{"compound": "TaMo3N4", "space_group": "P-6m2", "method": "PBEsol", "remark": "without LO-TO splitting", "highest zone-center phonon frequency [cm-1]": 634}
{"compound": "antifluorite lithium oxide", "method": "PBEsol", "remark": "without LO-TO splitting", "highest zone-center phonon frequency [cm-1]": 539, "expt.": "highest zone-centre phonon 520 cm⁻¹ (antifluorite, powder, Raman spectroscopy)"}
{"compound": "anatase-type zirconia", "method": "PBEsol", "remark": "without LO-TO splitting", "highest zone-center phonon frequency [cm-1]": 616, "expt.": "ZrO2 (monoclinic, P21/c): highest zone-centre phonon 757 cm⁻¹ (highest Raman-active mode, Raman spectroscopy)"}
{"compound": "YAg2", "space_group": "I4/mmm, No. 139", "method": "PBE", "remark": "without LO-TO splitting", "highest zone-center phonon frequency [cm-1]": 164}
{"compound": "YAg", "space_group": "Pm-3m", "method": "PET-OMAD-S (machine-learned potential)", "remark": "without LO-TO splitting", "highest zone-center phonon frequency [cm-1]": 126}
{"compound": "KTaO3", "space_group": "Pm-3m", "system": "-2% biaxial strain in the (001) plane", "method": "PBEsol", "remark": "without LO-TO splitting", "highest zone-center phonon frequency [cm-1]": 612, "expt.": "unstrained KTaO3 (Pm-3m): highest zone-centre phonon 546 cm⁻¹ (single crystal, 300 K, hyper-Raman scattering)"}
{"compound": "NbMo", "space_group": "Pm-3m", "method": "PBE", "remark": "without LO-TO splitting", "highest zone-center phonon frequency [cm-1]": 249}
{"compound": "Ga2AlSbAs2", "space_group": "I-4m2", "method": "PBE", "remark": "without LO-TO splitting", "highest zone-center phonon frequency [cm-1]": 345}
{"compound": "hexagonal sodium antimonide", "method": "PBEsol", "remark": "without LO-TO splitting", "highest zone-center phonon frequency [cm-1]": 204}
{"compound": "Ga2AlP2Sb", "space_group": "I-4m2, No. 119", "method": "PET-OMat-S (machine-learned potential)", "remark": "without LO-TO splitting", "highest zone-center phonon frequency [cm-1]": 400}
{"compound": "3C-silicon carbide", "space_group": "F-43m, No. 216", "system": "+2% uniaxial deformation along [110]", "method": "PBEsol", "remark": "without LO-TO splitting", "highest zone-center phonon frequency [cm-1]": 788, "expt.": "unstrained SiC (3C (zinc blende), F-43m): highest zone-centre phonon 797.5 cm⁻¹ (292 K, FTIR reflectance)"}
{"compound": "cesium auride", "space_group": "Pm-3m, No. 221", "system": "-2.4% uniaxial deformation along [001]", "method": "PBEsol", "remark": "without LO-TO splitting", "highest zone-center phonon frequency [cm-1]": 61}
{"compound": "ordered YSc0.5In0.5N2", "space_group": "P4mm, No. 99", "method": "PBEsol", "remark": "without LO-TO splitting", "highest zone-center phonon frequency [cm-1]": 605}
{"compound": "AuAg2In", "space_group": "P-3m1, No. 164", "method": "PET-OMAD-S (machine-learned potential)", "remark": "without LO-TO splitting", "highest zone-center phonon frequency [cm-1]": 178}